Na₂GeBr₂Cl₂ (#65) was studied in HISS (remark: doubtful: the cell and its end members may not have kept one structure), where its energy of mixing from Na2GeBr4 and Na2GeCl4 in the Cmmm structure equals -8.714 meV/atom.
WC-type ZrTe was studied in OFR2, where its volume equals 23.7 Å³/atom. As measured, it has a volume of 23.68 Å³/atom (diffraction).